vdW-DF-C09 gives Hf₃N₂ [R3m] a mean density of states in a window of roughly ±0.2 eV centred on E_F of 0.572 states/eV per atom. r2SCAN gives PtNi [Pmmn] a mean density of states in a window of roughly ±0.2 eV centred on E_F of 1.099 states/eV per atom, an electron spin polarization in an energy window around E_F of -72.44 % and a largest on-site spin moment of 0.894 Bohr magnetons. Measurements on Ni0.5Pt0.5 (alloy, Fm-3m) find an ordered moment of 0.28 μB (for Ni, magnetic diffuse neutron scattering). r2SCAN gives Fe₂CoPd [P4/mmm] a mean density of states in a window of roughly ±0.2 eV centred on E_F of 0.376 states/eV per atom, an average electron speed at the Fermi level of 5.304 10⁵ m/s, an electron spin polarization in an energy window around E_F of -41.64 % and a largest on-site spin moment of 3.283 Bohr magnetons. PBEsol predicts that B20 NiSi [P213] (+1.2% uniaxial strain along [001]) has a mean density of states in a window of roughly ±0.2 eV centred on E_F of 0.327 states/eV per atom, an E_strained − E_unstrained of 0.642 meV atom⁻¹ and a tension-positive uniaxial stress of 1.249 GPa. vdW-DF-cx gives TaRuIrCo [Pmmm] (+1.2% uniaxial strain parallel to [010]) a mean density of states in a window of roughly ±0.2 eV centred on E_F of 0.880 states/eV per atom and an average electron speed at the Fermi level of 3.803 10⁵ m/s. rSCAN predicts that Ni₃Te₂ [P2₁/m] ((001) biaxial strain, ε_∥ = +1%, ε_⊥ = 0) has a mean density of states in a window of roughly ±0.2 eV centred on E_F of 0.771 states/eV per atom. LDA predicts that a sheet of VNi3Te8 (+2.25% biaxial strain in its plane) has a mean density of states in a window of roughly ±0.2 eV centred on E_F of 0.704 states/eV per atom, an electron spin polarization in an energy window around E_F of 13.13 % and a largest on-site spin moment of 0.942 Bohr magnetons. PBEsol gives W₂RhCo₅ [Amm2] (biaxial ε_∥ = +3%, (100) plane) a mean density of states in a window of roughly ±0.2 eV centred on E_F of 0.715 states/eV per atom, an electron spin polarization in an energy window around E_F of -21.33 %, a largest on-site spin moment of 0.424 Bohr magnetons and a mean in-plane stress (negative in compression) of 15.08 GPa.